MACE-MPA-0 (machine-learned potential) gives lanthanum nickel aluminum germanide (LaNiAl₄Ge₂) (No. 166) a bulk elastic modulus of 77 GPa. PET-OMat-S (machine-learned potential) gives iron aluminum silicide (Fe₅Al₄Si) (No. 123) (biaxial ε∥ = -3%, (110) plane) (remark: without LO-TO splitting) a top zone-centre optical mode of 410 1/cm. DFT (r2SCAN) predicts that TiPtCu intermetallic (No. 129) has a volumetric mass density of 11.66 g/cm3, a mean nearest-neighbour (NN) spacing of 2.584 Å, a lattice parameter a of 3.280 Å, a c-axis lattice parameter of 8.111 Å and an avg. NN distance at the Cu site (14 neighbors) of 2.829 Å. DFT (r2SCAN) predicts that MgAs2 (I4122) (+5.4% shear strain between [110] and [001]) (remark: without LO-TO splitting) has a top zone-centre optical mode of 297 1/cm. DFT (PBEsol) predicts that vanadium nickel silicide (V₂NiSi₂) (No. 71) has a D(E) averaged from about 0.2 eV below to about 0.2 eV above EF of 0.516 states/eV per atom. PET-OMat-S (machine-learned potential) gives platinum aluminum germanide (PtAl₄Ge) (No. 123) a G_Hill of 26.65 GPa, a modulus of elasticity (Hill average) of 72.48 GPa, a second-order elastic constant C11 of 134.3 GPa, a second-order elastic constant C12 of 73.78 GPa, a second-order elastic constant C13 of 74.93 GPa and a second-order elastic constant C33 of 86.54 GPa. AM05 predicts that Ta₂NbRu₆Pt₃ intermetallic (No. 12) (remark: doubtful: it includes the strain energy of another functional's geometry) has an E_f of -0.42 eV/atom. DFT (PBEsol) gives BaFe2Sb2 (I4/mmm) (remark: not the ground state) a minimum optical phonon frequency ω_min at the Γ point (imaginary modes negative) of -49.94 1/cm. hybrid DFT (HSE06) gives barium iron hydride (Ba₂FeH₆) (No. 225) a V/N of 13.3 Å^3/atom. OFR2 predicts that YHOSe (No. 11) has a V/N of 16.3 Å^3/atom. Experiment gives MgTa2O6 (P42/mnm) a volume of 11.38 Å³/atom (diffraction). DFT (PBEsol) gives magnesium tantalate (No. 12) a V/N of 12.3 Å^3/atom. DFT (PBEsol) gives YScIn intermetallic (No. 129) a V/N of 26.1 Å^3/atom.